Computed values

BaNi$_2$Cr$_2$O$_8$ [No. 1] | PBE+U | magnetic moment 0.46 μB/atom
Y$_2$SSe$_2$ [No. 187], biaxial ε$_∥$ = +1%, (0001) plane | PET-OMat-S (machine-learned potential) | volume 30.6 Å³/atom
Sc$_6$SnB$_2$Sb [No. 123] | DFT-PBEsol | density of states within about 0.2 eV of the Fermi level 0.365 states/eV per atom
ZrSnSSe$_3$ [No. 156] | PBE+D3(BJ) | lattice constant a 3.759 Å | lattice constant c 11.98 Å | density 5.424 g/cm³ | mean distance to the nearest neighbour 2.661 Å | shortest distance from Se to its first shell of neighbours 2.707 Å | longest distance from Se to its first shell of neighbours 2.709 Å
Janus MoSSe, at the lattice parameters of GeSSe | rev-vdW-DF2 | mean Fermi velocity 2.257 10⁵ m/s | shear modulus (Hill average) 25.77 GPa | Young's modulus (Hill average) 57.58 GPa | elastic constant C11 94.40 GPa | elastic constant C12 5.07 GPa | elastic constant C13 6.28 GPa
BeMg$_3$Hg$_3$S$_7$ [No. 160], +1.5% biaxial strain parallel to (0001), zero out-of-plane strain | DFT (LDA) | hole mass (harmonic mean over directions) 0.291 m_e | energy relative to the unstrained cell 3.958 meV/atom | mean in-plane stress, positive in tension 1.956 GPa
AlInGa2Zn2O8 [Pm], -1.5% uniaxial strain along [100] | DFT (LDA) | electron effective mass 0.22 m_e
WS$_2$ [No. 194], -0.75% [1$\bar{1}$00] uniaxial strain | PBE+D3(BJ) | static dielectric constant 11.6
B$_4$NPAs$_2$ [No. 25] | MACE-MPA-0 (machine-learned potential) (remark: doubtful: it includes the strain energy of another functional's geometry) | formation energy 0.30 eV/atom
Ge$_2$Bi$_2$SeTe$_4$ [No. 8] | DFT-r2SCAN | theoretical smallest direct gap 0.475 eV
ScSbSeTe$_2$, nanosheet, uniaxial Δa/a$_0$ = +1% at fixed transverse dimensions, with a the shortest lattice vector | DFT (LDA) (remark: doubtful) | electron affinity 5.32 eV
ordered W$_{0.5}$Mo$_{0.5}$S$_{0.75}$Se$_{1.25}$ [No. 6], +2.4% biaxial strain parallel to (001), zero out-of-plane strain | PBE+D3(BJ) | hole mass (harmonic mean over directions) 0.762 m_e | energy relative to the unstrained cell 16.06 meV/atom | mean in-plane stress, positive in tension 5.526 GPa
ZrSi$_2$O$_6$ [No. 21], biaxial ε$_∥$ = +4.5%, (010) plane | DFT-PBE | energy relative to the unstrained cell 29.93 meV/atom | mean in-plane stress, positive in tension 6.240 GPa
ScAlN2 [I41/amd] | optB86b-vdW (remark: doubtful: it includes the strain energy of another functional's geometry) | formation energy -1.69 eV/atom
Ca$_2$TiSnO$_6$ [No. 123] | DFT-PBE | hole mass (harmonic mean over directions) 1.164 m_e
dolomite-type SrB$_2$SnO$_6$ | LAK | volume 12.1 Å³/atom [experiment: volume 11.82 Å³/atom (diffraction)]